Calculated properties

crystal	symmetry	case	theory	magnetization M [μB/atom]	experimental value
K₆MnTe₄	P6₃mc	antiferromagnetic order between adjacent (0001) planes	SCAN	0.00	-
Cu₂NiSe₃	P-6m2	-	HSEsol	0.25	-
MnFe₃B₄	Pm	+2% biaxial (001) strain at constant perpendicular cell length	DFT (r2SCAN)	1.03	-
Sr₄CuNiO₆	Cmcm	-	DFT (r2SCAN)	0.00	-
BiCrS₂Br₂	Pmm2	under uniaxial strain of +3.6% in the [010] direction	DFT (r2SCAN)	0.50	-
FeBr₂	-	freestanding sheet	revPBE	1.33	-
YFe₂	P6₃/mmc	+2.25% (0001) biaxial strain	revPBE	1.08	unstrained YFe2 (Fd-3m): saturation moment per atom = 1 μB (10 K, saturation magnetisation)
BaMnGe	P4/nmm	-1.6% (001) biaxial strain	DFT (PBE)	0.00	-
CsRbVF₅	Cmcm	-	DFT (r2SCAN)	0.25	-
MnSi	P6₃/mmc	-	DFT (PBE)	1.22	MnSi (phase not stated): saturation moment per atom = 0.2 μB (helimagnet, moments aligned by field)
Ba₃ZrOsO₇	I4mm	-	r²SCAN+rVV10	0.16	-
tau-MnAl	P4/mmm	-	DFT-LDA	1.15	-
PbCaRu2O6	I-42m	-	DFT (PBE)	0.05	-
InVO3	R32	-	HSEsol	0.40	-
LiFeS₂	P-3m1	-	DFT-LDA	0.24	-
beta-NiMn	-	-	DFT (PBE)	2.26	-